Calculated properties

formula, space group, system, experimental value, method, volume [Å³/atom]
ordered InP0.6Sb0.4, "I-4m2, No. 119", -, -, PET-OMat-S (machine-learned potential), 30.2
GaZn2La3, "P4/mmm, No. 123", (100) plane strained biaxially by +0.75%, -, r2SCAN+SOC, 26.8
SnFCl, P4/nmm, -, SnFCl (Pnma): volume 22.59 Å³/atom (diffraction), HSE06, 20.0
AuBaSi2Ge, "I4mm, No. 107", -, -, HSE06, 21.3